Simulation summary

L21 Ni2TaAl by HSEsol => enthalpy of formation -0.5 eV/atom
cubic perovskite potassium zinc trifluoride by B3LYP => elastic modulus C33 124 GPa, elastic modulus C44 34.8 GPa, elastic modulus C66 34.8 GPa [observed: C44 = 38.1 GPa]
elpasolite caesium silver indium chloride by SCAN => enthalpy of formation -1.7 eV/atom
LaTe3 (lanthanum tritelluride) [Cmcm, No. 63] by r²SCAN+rVV10 => energy of cohesion 4.19 eV/atom
PbB4O7 (lead tetraborate) [Pmn21, No. 31] by revPBE+D3 => calculated bandgap 4.4 eV
scheelite-type barium molybdate(VI) by SCAN => cell length a 5.608 angstrom, lattice constant c 12.670 angstrom [observed: a = 5.585, c = 12.829 Å (298 K, diffraction)]
B2 TiOs by DFT-PBEsol => cell length a 3.062 angstrom [observed: a = 3.081 Å (B2)]
LiYbW2O8 [P2/c] by r²SCAN+D4 (remark: in its own antiferromagnetic order) => total magnetic moment per atom 0.0 μB/atom